DFT results

| crystal | space group | system | method | remark | volume [Å³/atom] | observed |
|---|---|---|---|---|---|---|
| Cd3Ti9CN2 | No. 164 | - | SevenNet-0 (machine-learned potential) | - | 14.8 | - |
| NiCr5Nb6 | No. 71 | ε_[001] = -2.4%, uniaxial | HSE06 | - | 14.4 | - |
| Ni3CoCa2 | No. 12 | - | SevenNet-0 (machine-learned potential) | - | 15.5 | - |
| Bi2O2Se | I4/mmm | -0.75% uniaxial strain along [100] | r2SCAN0 | - | 18.1 | unstrained Bi2O2Se (I4/mmm): volume = 18.49 Å³/atom (diffraction) |
| Cu2LuO4 | No. 88 | ε_[001] = +2%, uniaxial | r2SCAN | - | 10.6 | - |
| antifluorite Mg2C | - | - | optB86b-vdW | - | 13.4 | - |
| ordered BaI1.5Br0.5 | No. 164 | - | HSE06 | - | 40.8 | - |
| CoBaO2 | No. 67 | +1.5% biaxial strain parallel to (010) | PBEsol | - | 14.4 | unstrained CoBaO2 (P3121): volume = 16.62 Å³/atom (diffraction) |
| MoP2 | Cmc21 | +0.75% uniaxial strain along [100] | PBEsol | - | 14.4 | - |
| AlYLaMg | No. 129 | - | PBEsol | - | 26.3 | - |
| MnTiWReTa4 | No. 25 | - | HSE06 | - | 16.2 | - |
| Fe5IrSi2 | P-4m2 | - | PBEsol | - | 11.2 | - |
| Pt2RhFe3 | No. 156 | - | HISS | - | 14.2 | - |
| Ga8TeSe4S3 | P3m1 | - | rev-vdW-DF2 | - | 24.4 | - |
| chlorothiazide form I (C7H6ClN3O4S2) | - | +0.5% biaxial strain parallel to (001) | r2SCAN+D3(BJ)-ATM | - | 11.4 | unstrained C7H6ClN3O4S2 (P1): volume = 11.34 Å³/atom (130 K, diffraction) |
| Rb2AgCrI6 | P-3m1 | spins ferromagnetic | LDA | - | 34.0 | - |
| CuAg4Cl5 | No. 160 | - | HSE06 | - | 25.9 | - |
| Al2GaInN4 | No. 12 | - | SevenNet-0 (machine-learned potential) | - | 9.8 | - |
| LaTiAl2O6 | P4/mmm | - | SevenNet-l3i5 (machine-learned potential) | - | 10.2 | - |
| SnFeLa3 | No. 99 | - | PET-OMat-S (machine-learned potential) | - | 29.3 | - |
| InSe | No. 12 | ε_[100] = -2%, uniaxial | rVV10 | doubtful: it relaxed to a cell whose proportions differ from the given one's by over 8% | 28.2 | - |
| CrSn3 | I4/mmm | - | HISS | - | 24.2 | - |
| C6H15N3O7 | No. 4 | at a pressure of 2 GPa | PET-OMat-S+D3(BJ) (machine-learned potential) | - | 7.9 | C6H15N3O7 (P21) at ambient pressure: volume = 8.83 Å³/atom (293 K, diffraction) |
| PdSe5 | No. 12 | - | TM | doubtful: it relaxed to a cell whose proportions differ from the given one's by over 8% | 22.4 | - |
| Ti4K2O9 | No. 12 | at a pressure of 16 GPa | SevenNet-l3i5 (machine-learned potential) | - | 11.6 | - |
| In2PdNi | No. 25 | - | r2SCAN | - | 16.3 | - |
| Sc6O | No. 162 | -3.6% biaxial strain parallel to (0001) | MS1 | - | 20.3 | - |
| NiZr3Ge2Si2 | No. 25 | at a pressure of 20 GPa | BEEF-vdW | - | 15.3 | - |
| In2Si2O7 | No. 227 | at a pressure of 5 GPa | PET-OMat-S (machine-learned potential) | - | 9.7 | In2Si2O7 (C2/m) at ambient pressure: volume = 11.89 Å³/atom (300 K, diffraction) |
| Ba3Zn2Sn4 | C2/m | +1% biaxial strain in the (001) plane | SevenNet-l3i5 (machine-learned potential) | - | 34.0 | - |
| YCuO3 | R-3c | - | PBEsol+U | - | 10.5 | - |
| Hg2PbTe3 | No. 164 | at a pressure of 3 GPa | SevenNet-l3i5 (machine-learned potential) | - | 29.3 | - |